Simulation summary

HoSc(BO$_3$)$_2$ [R$\bar{3}$]
functional: HSE06
remark: 4f levels left out
calculated band gap: 6.6 eV

Ho4RhGa12 [Im-3m]
functional: r2SCAN
remark: 4f levels left out
calculated band gap: 0.0 eV

Y$_3$SbTe$_2$ [P$\bar{3}$m1]
functional: r2SCAN+rVV10
calculated band gap: 0.0 eV

zinc-blende gallium antimonide
functional: DD-RSH-CAM with spin-orbit coupling
calculated band gap: 0.8 eV
experiment: band gap = 0.81 eV (zincblende, 4 K)